{"formula": "HfWAlC", "sg": "P-6m2, no. 187", "xc": "GGA-PBEsol", "stiffness matrix element C33 [GPa]": 303.9, "stiffness matrix element C44 [GPa]": 135.6, "Poisson's ratio (Voigt–Reuss–Hill average)": 0.235, "speed of sound (longitudinal, polycrystalline) [km s⁻¹]": 5.451, "polycrystalline transverse sound velocity [km s⁻¹]": 3.208, "θD^el [K]": 434.8}
{"formula": "C40 CrSi2", "sg": "P6222", "xc": "GGA-PBEsol", "stiffness matrix element C33 [GPa]": 439.2, "stiffness matrix element C44 [GPa]": 160.2, "Poisson's ratio (Voigt–Reuss–Hill average)": 0.187, "speed of sound (longitudinal, polycrystalline) [km s⁻¹]": 9.167, "polycrystalline transverse sound velocity [km s⁻¹]": 5.689, "θD^el [K]": 825.1, "experiment": "C33 = 385.2 GPa (single crystal), C44 = 149.1 GPa (single crystal), Poisson's ratio = 0.16 (single crystal), Debye temperature = 793 K (single crystal, from elastic constants, from the single-crystal elastic constants of Nakamura)"}
{"formula": "α-nickel(II) sulfide", "xc": "r²SCAN", "stiffness matrix element C33 [GPa]": 220.4, "stiffness matrix element C44 [GPa]": 5.55, "Poisson's ratio (Voigt–Reuss–Hill average)": 0.446, "speed of sound (longitudinal, polycrystalline) [km s⁻¹]": 5.413, "polycrystalline transverse sound velocity [km s⁻¹]": 1.686, "θD^el [K]": 242.2, "experiment": "Debye temperature = 373 K (calorimetric, low-temperature heat capacity)"}
{"formula": "Sc2AlN3", "sg": "I4/mmm", "case": "+1.5% uniaxial strain along [001]", "xc": "GGA-PBEsol", "stiffness matrix element C33 [GPa]": 348.6, "stiffness matrix element C44 [GPa]": 180.0, "total energy per atom referenced to zero strain [meV atom⁻¹]": 2.268, "uniaxial stress (+ tensile, − compressive) [GPa]": 4.736, "Poisson's ratio (Voigt–Reuss–Hill average)": 0.191, "speed of sound (longitudinal, polycrystalline) [km s⁻¹]": 10.08}